formula & space group & case & experimental value & functional & remark & result \\
\hline
In3Co2Ni & P4/mmm & - & - & AM05 & - & theoretical band gap 0.00 eV \\
RuGe2 & C2/m & - & - & PBEsol & - & density of states within about 0.2 eV of the Fermi level 0.228 states/eV per atom \\
Ru2GaAl & Fm-3m & - & - & SOGGA & - & lowest optical phonon at the zone centre (negative if imaginary) 179.7 cm⁻¹ \\
SnCr2NiO6 & R3 & - & - & r2SCAN+rVV10 & doubtful & electron effective mass 2.19 m_e \\
D022 Ni3V & I4/mmm & under +2.25% shear between [100] and [001] & - & r2SCAN & - & density of states within about 0.2 eV of the Fermi level 0.616 states/eV per atom; mean Fermi velocity 2.904 10⁵ m/s; energy relative to the unstrained cell 2.600 meV/atom; shear stress 3.407 GPa \\
NiTaSi & P-62m & - & - & MACE-MPA-0 (machine-learned potential) & without LO-TO splitting & highest zone-center phonon 364 cm-1 \\
Pt2LaSi2 & I4/mmm & - & Pt2LaSi2 (P4/nmm): band gap 0 eV (a metal, no gap) & HISS & - & theoretical band gap 0.00 eV \\
Hf3Ti2In & Cmmm & - & - & HSE06 & - & density of states within about 0.2 eV of the Fermi level 0.765 states/eV per atom \\
AgMgSr4 & P4/mmm & - & - & r2SCAN+SOC & - & theoretical band gap 0.00 eV \\
YHfN2 & R-3m & - & - & PBEsol & - & bulk modulus 225 GPa \\
ordered CdS0.25Se0.5Te0.25 & R3m & - & - & AM05 & - & formation energy -0.52 eV/atom \\
Nb2PdS4Se2 & C2/m & -1% strain applied along the [010] axis & - & rVV10 & without LO-TO splitting & highest zone-center phonon 360 cm-1 \\
Au4Zn3Ca & P4/mmm & - & - & HSE06 & - & volume 17.9 Å³/atom \\
NbVRh4Sn2 & Cmmm & - & - & WC & not the ground state & magnetic moment 0.23 μB/atom \\
Pt2B & P63/mmc & +2.25% biaxial strain in the (0001) plane & - & PBEsol+SOC & - & theoretical band gap 0.00 eV \\
CuMoNbTi & F-43m & under biaxial strain of -1% in the (001) plane & - & PET-MAD-S 1.6 (machine-learned potential) & without LO-TO splitting & highest zone-center phonon 239 cm-1 \\
KClF6 & R-3 & +0.75% strain applied along the [11-20] axis & - & r2SCAN+D3(BJ) & - & theoretical smallest direct gap 3.589 eV \\
ordered Zn0.2Cd0.8S0.2Se0.8 & Imm2 & - & - & DD-RSH-CAM & - & theoretical band gap 1.76 eV \\
Ni3Li & Pm-3m & - & - & HSE06 & - & volume 10.9 Å³/atom \\
RhCsSe2 & R-3m & - & - & r2SCAN & - & lowest optical phonon at the zone centre (negative if imaginary) 59.30 cm⁻¹; mean lattice thermal conductivity at 300 K 3.932 W/(m K); lattice thermal conductivity across the c axis at 300 K 4.805 W/(m K); lattice thermal conductivity along the c axis at 300 K 2.186 W/(m K); mean lattice thermal conductivity at 300 K with a single isotope of each element 3.970 W/(m K) \\
ordered Sr2.5Ca0.5MgAg2 & I4/mmm & - & - & r2SCAN & - & elastic constant C33 34.42 GPa; elastic constant C44 14.10 GPa; Poisson's ratio (Hill average) 0.310; longitudinal speed of sound in a polycrystal 3.176 km/s; transverse speed of sound in a polycrystal 1.665 km/s; elastic Debye temperature 176.2 K \\
Cu2Ca3O5 & Immm & - & - & r2SCAN+rVV10 & - & volume 12.0 Å³/atom \\
InAl3P4 & Amm2 & - & - & HISS & - & theoretical smallest direct gap 2.464 eV \\
CrV & Pm-3m & - & - & WC & - & density of states within about 0.2 eV of the Fermi level 0.950 states/eV per atom; mean Fermi velocity 4.674 10⁵ m/s \\
CuNb5 & P4/mmm & - & - & HSE06 & - & density of states within about 0.2 eV of the Fermi level 0.846 states/eV per atom \\
cadmium aluminate & P-42m & - & - & PBEsol & - & volume 13.1 Å³/atom \\
α-gallium nitride & - & under biaxial strain of +1% in the (11-20) plane & unstrained GaN (P63mc): refractive index 2.32 (at 1550 nm) & PBEsol & - & long-wavelength refractive index (mean over directions) 2.449 \\
BaTeSe2 & P4mm & +1% biaxial strain in the (001) plane & - & BEEF-vdW & doubtful: the k-points may have missed a band edge, or a crossing of bands & density of states within about 0.2 eV of the Fermi level 0.055 states/eV per atom \\
MoZrN & P4/nmm & ε = +1% along [110], all other strain components zero & - & PBEsol & - & density of states within about 0.2 eV of the Fermi level 0.429 states/eV per atom; Drude plasma energy (mean over directions) 5.160 eV; resistivity times mean free path, ρλ (mean over directions) 11.62 10⁻¹⁶ Ω m²; energy relative to the unstrained cell 2.092 meV/atom; uniaxial stress, positive in tension 4.935 GPa \\
CdCs2Se2 & Ibam & - & - & SCAN+rVV10 & - & formation energy -1.19 eV/atom \\
Zn4FeMn & P4/mmm & -0.8% strain applied along the [100] axis & - & r2SCAN & without LO-TO splitting & highest zone-center phonon 239 cm-1 \\
ZnCaP & C2/m & - & - & r2SCAN & - & formation energy -0.90 eV/atom \\